Computed values

Formula; Symmetry; System; Functional; Remark; Result; measured
BiNb2O6; C2/m; -; PBEsol+DMFT; -; "largest lasting moment of a d shell in the paramagnet 0.286 μB; largest instantaneous moment of a d shell 1.413 μB; mass enhancement of the quasiparticles 1.393"; -
Ag2MgSSnTe3; Cc; -; GGA-PBEsol; -; formation energy -0.3 eV per atom; -
BiO6Pb2Sc; Fm-3m; -; SevenNet-0 (machine-learned potential); -; volume 15 Å³ per atom; -
MgSe4TeZn4; Imm2; -3.6% isotropic strain within the (001) plane; r²SCAN; -; mean electron effective mass 0.14 electron masses; -
Cl5Hf2O; I4/mmm; -; r²SCAN; -; "density 4.179 g/cm³; mean distance to the nearest neighbour 2.287 Å; lattice constant a 6.999 Å; lattice constant c 8.925 Å; mean distance from the Cl site to its 2 nearest neighbours 2.501 Å"; -
CsRb2CdF5; Immm; -1.5% biaxial strain in the (100) plane; PET-OMat-S+D3(BJ) (machine-learned potential); -; "energy relative to the unstrained cell 2.164 meV/atom; mean in-plane stress, positive in tension -1.118 GPa"; -
Ge2LaMnTi; I-4m2; -; r²SCAN; doubtful; net magnetic moment 0.5 μB per atom; -
Ba2BiLi2P; P-6m2; -; HSE06; -; calculated band gap 1.2 eV; -
rock-salt chromium monocarbide; -; -; GGA-PBEsol; -; net magnetic moment 0.4 μB per atom; -
GaAlPAs; Pmm2; -3% biaxial strain in the (001) plane; GFN1-xTB (tight binding); -; "energy relative to the unstrained cell 13.12 meV/atom; mean in-plane stress, positive in tension -3.300 GPa"; -
B2S4Sr; R-3; -; PET-MAD-S 1.6 (machine-learned potential); -; bulk modulus 29 GPa; -
delafossite PdCoO2; R-3m; -; r²SCAN; -; density of states within about 0.2 eV of the Fermi level 0.122 states/eV per atom; -
BaErP2O8; P-3m1; -; GGA-PBEsol; -; "density 4.390 g/cm³; mean distance to the nearest neighbour 1.701 Å; lattice constant a 5.355 Å; lattice constant c 7.532 Å; mean distance from the Er site to its 6 nearest neighbours 2.163 Å"; -
Pd3S3Se2Te; P3m1; -; HSE06+D3(BJ); doubtful: it includes the strain energy of another functional's geometry; formation energy -0.3 eV per atom; -
BaCo2Si; Pmmn; -; optPBE-vdW; -; volume 20 Å³ per atom; -
C6H14N8NiO2; P2_1/c; at p = 8 GPa; r2SCAN+rVV10; -; volume 7 Å³ per atom; C6H14N8NiO2 (P21/c) at ambient pressure: volume = 8.97 Å³/atom (100 K, diffraction)